Cs2LiRhF6 (P-3m1) (+1% uniaxial strain along [11-20]) was studied in PBEsol, where its lattice constant a equals 6.167 Å, its lattice constant c equals 5.137 Å, its density equals 4.773 g/cm³, its mean distance to the nearest neighbour equals 2.208 Å, its shortest distance from Rh to its first shell of neighbours equals 1.981 Å and its longest distance from Rh to its first shell of neighbours equals 1.981 Å. monoclinic C8H2Cl4O4 (C2/m, monoclinic) (under an applied pressure of 3 GPa) was studied in HSE06+D3, where its lattice constant a equals 7.934 Å, its lattice constant b equals 10.92 Å, its lattice constant c equals 5.209 Å, its density equals 2.238 g/cm³, its mean distance to the nearest neighbour equals 1.334 Å and its shortest distance from Cl to its first shell of neighbours equals 1.692 Å. Within r2SCAN, CsNa4LiBi2 (P3m1) is found to have a lattice constant a of 5.385 Å, a lattice constant c of 11.35 Å, a density of 3.785 g/cm³ and a mean distance to the nearest neighbour of 3.184 Å. tetragonal AgGaS2 was studied in PBEsol, where its lattice constant a equals 5.651 Å, its density equals 4.793 g/cm³ and its mean distance to the nearest neighbour equals 2.341 Å. As measured, AgGaS2 (I-42d) has a = 5.74, c = 10.27 Å (experiment) and a density of 4.58 g/cm³. cinnabar-type HgTe (-1.2% uniaxial strain parallel to [0001]) was studied in HSE06, where its lattice constant a equals 4.744 Å, its lattice constant c equals 10.22 Å, its density equals 8.208 g/cm³, its mean distance to the nearest neighbour equals 2.699 Å, its shortest distance from Hg to its first shell of neighbours equals 2.699 Å and its longest distance from Hg to its first shell of neighbours equals 2.699 Å. Experimentally, unstrained HgTe (zincblende, F-43m) has a density of 8.076 g/cm³ (300 K). Within PBEsol, FeCoAl2 (P4/mmm) is found to have a lattice constant a of 2.831 Å, a lattice constant c of 5.676 Å, a density of 6.162 g/cm³ and a mean distance to the nearest neighbour of 2.452 Å. Within PBEsol, trigonal CsScMnI6 (P312, trigonal) (biaxially strained by +1.5% in the (0001) plane) is found to have a lattice constant a of 7.427 Å, a lattice constant c of 8.572 Å, a density of 4.032 g/cm³, a mean distance to the nearest neighbour of 2.968 Å, a shortest distance from Mn to its first shell of neighbours of 2.861 Å and a longest distance from Mn to its first shell of neighbours of 2.861 Å. Within r2SCAN, tetragonal MoPd8 (I4/mmm, tetragonal) (biaxially strained by +1.5% in the (001) plane) is found to have a lattice constant a of 8.387 Å, a lattice constant c of 3.841 Å, a density of 11.65 g/cm³, a mean distance to the nearest neighbour of 2.720 Å, a shortest distance from Mo to its first shell of neighbours of 2.711 Å and a longest distance from Mo to its first shell of neighbours of 2.757 Å. Hf2Ti2Al3 (P6/mmm) (+1.5% uniaxial strain along [1-100]) was studied in r2SCAN, where its lattice constant a equals 5.299 Å, its lattice constant c equals 5.137 Å, its density equals 7.154 g/cm³, its mean distance to the nearest neighbour equals 2.664 Å, its shortest distance from Al to its first shell of neighbours equals 2.616 Å and its longest distance from Al to its first shell of neighbours equals 2.988 Å. triclinic Li2BeSiTe4 (P1, triclinic) (biaxially strained by +4.5% in the (001) plane) was studied in PBEsol, where its lattice constant a equals 7.571 Å, its lattice constant b equals 7.656 Å, its lattice constant c equals 8.571 Å, its density equals 3.912 g/cm³, its mean distance to the nearest neighbour equals 2.471 Å and its shortest distance from Be to its first shell of neighbours equals 2.261 Å. Within HSE06, monoclinic In3GaAl6As6Sb4 (C2, monoclinic) (+2% uniaxial strain parallel to [100]) is found to have a lattice constant a of 6.119 Å, a lattice constant b of 29.80 Å, a lattice constant c of 5.962 Å, a density of 4.621 g/cm³, a mean distance to the nearest neighbour of 2.567 Å and a shortest distance from Al to its first shell of neighbours of 2.504 Å. Within r2SCAN, orthorhombic Pb4S3Te (Amm2, orthorhombic) is found to have a lattice constant a of 4.319 Å, a lattice constant b of 12.25 Å, a lattice constant c of 8.754 Å, a density of 7.549 g/cm³ and a mean distance to the nearest neighbour of 2.944 Å. Within PBEsol, monoclinic V4Pd4AgAu3 (C2, monoclinic) (biaxially strained by +1% in the (001) plane) (remark: doubtful) is found to have a lattice constant a of 9.217 Å, a lattice constant b of 8.323 Å, a lattice constant c of 4.714 Å, a density of 12.44 g/cm³, a mean distance to the nearest neighbour of 2.699 Å and a shortest distance from V to its first shell of neighbours of 2.692 Å. cubic Yb3InC (Pm-3m, cubic) was studied in r2SCAN (remark: doubtful: two programs disagree under PBEsol), where its lattice constant a equals 4.977 Å, its mean distance to the nearest neighbour equals 2.695 Å, its shortest distance from Yb to its first shell of neighbours equals 2.488 Å and its longest distance from Yb to its first shell of neighbours equals 2.488 Å. Within r2SCAN, HfTiPd2Ni2Al2 (Pmn21) (-2% biaxial strain in the (001) plane) is found to have a lattice constant a of 4.253 Å, a lattice constant b of 8.539 Å, a lattice constant c of 6.324 Å, a density of 8.829 g/cm³, a mean distance to the nearest neighbour of 2.590 Å and a shortest distance from Al to its first shell of neighbours of 2.560 Å. orthorhombic YNiS3 (Pnma, orthorhombic) was studied in PBEsol, where its lattice constant a equals 6.860 Å, its lattice constant b equals 8.888 Å, its lattice constant c equals 5.513 Å, its density equals 4.817 g/cm³, its mean distance to the nearest neighbour equals 2.384 Å and its shortest distance from Ni to its first shell of neighbours equals 2.298 Å. Within HSE06, monoclinic SrTa2O6 (C2/m, monoclinic) (biaxially strained by +1% in the (100) plane) is found to have a lattice constant a of 9.964 Å, a lattice constant b of 3.904 Å, a lattice constant c of 7.661 Å, a density of 6.723 g/cm³, a mean distance to the nearest neighbour of 1.950 Å and a shortest distance from Ta to its first shell of neighbours of 1.817 Å. hexagonal Y5Ge3 (P6_3/mcm, hexagonal) (under an applied pressure of 3 GPa) was studied in r2SCAN, where its lattice constant a equals 8.407 Å, its lattice constant c equals 6.330 Å, its density equals 5.678 g/cm³, its mean distance to the nearest neighbour equals 2.925 Å, its shortest distance from Ge to its first shell of neighbours equals 2.889 Å and its longest distance from Ge to its first shell of neighbours equals 3.637 Å. Measurements on Y5Ge3 (D8_8 (Mn5Si3 type), P63/mcm) at ambient pressure find a = 8.471, c = 6.35 Å (powder x-ray diffraction). Measurements on Y5Ge3 (hexagonal, P63/mcm) at ambient pressure find a density of 5.4 g/cm³. Fe3Al (I4/mmm) was studied in PBEsol, where its lattice constant a equals 3.987 Å, its lattice constant c equals 11.40 Å, its density equals 7.132 g/cm³, its mean distance to the nearest neighbour equals 2.444 Å, its shortest distance from Al to its first shell of neighbours equals 2.439 Å and its longest distance from Al to its first shell of neighbours equals 2.462 Å. Experimentally, Fe3Al (Fm-3m) has a density of 6.7 g/cm³. triclinic CoIrSb2O8 (P-1, triclinic) (biaxially strained by +1.5% in the (010) plane) was studied in r2SCAN, where its lattice constant a equals 4.624 Å, its lattice constant b equals 5.249 Å, its lattice constant c equals 6.059 Å, its density equals 7.555 g/cm³, its mean distance to the nearest neighbour equals 1.926 Å and its longest distance from O to its first shell of neighbours equals 2.121 Å. Within r2SCAN, orthorhombic TaCoAg (Cmcm, orthorhombic) (+1.6% uniaxial strain parallel to [010]) is found to have a lattice constant a of 2.937 Å, a lattice constant b of 16.23 Å, a lattice constant c of 3.890 Å, a density of 12.46 g/cm³, a mean distance to the nearest neighbour of 2.523 Å and a shortest distance from Ag to its first shell of neighbours of 2.575 Å. Within r2SCAN+D3(BJ), 4Hc-TaSe2 (P63mc) (+0.5% biaxial strain in the (0001) plane) is found to have a lattice constant a of 3.467 Å, a lattice constant c of 25.64 Å, a density of 8.432 g/cm³, a mean distance to the nearest neighbour of 2.597 Å, a shortest distance from Ta to its first shell of neighbours of 2.595 Å and a longest distance from Ta to its first shell of neighbours of 2.600 Å. Measurements on unstrained TaSe2 (4Hc, P63mc) find a = 3.436, c = 25.532 Å. Measurements on unstrained TaSe2 (α) find a density of 8.6 g/cm³. Within r2SCAN, orthorhombic Al5N3O3 (Pmm2, orthorhombic) is found to have a lattice constant a of 3.057 Å, a lattice constant b of 9.286 Å, a lattice constant c of 4.367 Å, a density of 3.014 g/cm³ and a mean distance to the nearest neighbour of 1.792 Å. Al2SSe2 (I41md) was studied in HSE06, where its lattice constant a equals 6.975 Å, its lattice constant c equals 11.26 Å, its density equals 2.958 g/cm³, its mean distance to the nearest neighbour equals 2.286 Å, its shortest distance from S to its first shell of neighbours equals 2.203 Å and its longest distance from S to its first shell of neighbours equals 2.203 Å. Within HSE06+D3, body-centered cubic SF6 (under an applied pressure of 2 GPa) (remark: doubtful: the pseudopotential, basis or grid may have caused an error) is found to have a lattice constant a of 5.558 Å and a density of 2.825 g/cm³. As measured, SF6 (Im-3m) at ambient pressure has a = 5.89 Å (190 K, neutron powder diffraction). As measured, SF6 (phase not stated) at ambient pressure has a density of 2.863 g/cm³ (77.95 K). MnFe3Si4 (R3) (+0.8% biaxial strain in the (0001) plane) was studied in PBEsol, where its lattice constant a equals 6.321 Å, its lattice constant c equals 7.655 Å, its density equals 6.297 g/cm³, its mean distance to the nearest neighbour equals 2.274 Å, its shortest distance from Fe to its first shell of neighbours equals 2.275 Å and its longest distance from Fe to its first shell of neighbours equals 2.766 Å. orthorhombic Ni2MnFe (Pmmm, orthorhombic) was studied in PBEsol (remark: doubtful), where its lattice constant a equals 3.499 Å, its lattice constant b equals 3.546 Å, its lattice constant c equals 10.53 Å, its density equals 8.703 g/cm³ and its mean distance to the nearest neighbour equals 2.463 Å. monoclinic MnIrZn4 (C2/m, monoclinic) (+1.5% uniaxial strain parallel to [100]) was studied in r2SCAN, where its lattice constant a equals 9.155 Å, its lattice constant b equals 4.221 Å, its lattice constant c equals 5.352 Å, its density equals 10.20 g/cm³, its mean distance to the nearest neighbour equals 2.504 Å and its shortest distance from Mn to its first shell of neighbours equals 2.676 Å. Within PBEsol, tetragonal RuPt2Ni2Al5 (P4mm, tetragonal) is found to have a lattice constant a of 2.998 Å, a lattice constant c of 14.53 Å, a density of 9.457 g/cm³ and a mean distance to the nearest neighbour of 2.539 Å. Within rVV10, C4H5NO4Se (P-1) (+1.6% uniaxial strain along [010]) is found to have a lattice constant a of 6.495 Å, a lattice constant b of 7.589 Å, a lattice constant c of 7.570 Å, a density of 2.211 g/cm³, a mean distance to the nearest neighbour of 1.253 Å and a shortest distance from O to its first shell of neighbours of 1.248 Å. open-framework Si (Si24) (Cmcm, orthorhombic) (-0.8% uniaxial strain parallel to [001]) was studied in HSE06, where its lattice constant a equals 3.828 Å, its lattice constant b equals 10.70 Å, its lattice constant c equals 12.57 Å, its density equals 2.175 g/cm³, its mean distance to the nearest neighbour equals 2.334 Å and its shortest distance from Si to its first shell of neighbours equals 2.332 Å. When Si (Cmcm) is measured, a = 3.815, b = 10.684, c = 12.628 Å (single crystal, 100 K, single-crystal X-ray diffraction, on the paper's own axes). When unstrained Si (Si24, Cmcm) is measured, the density is 2.163 g/cm³. tetragonal Ti3RuZn2 (P4/mmm, tetragonal) was studied in r2SCAN, where its lattice constant a equals 3.104 Å, its lattice constant c equals 9.322 Å, its density equals 6.941 g/cm³ and its mean distance to the nearest neighbour equals 2.682 Å.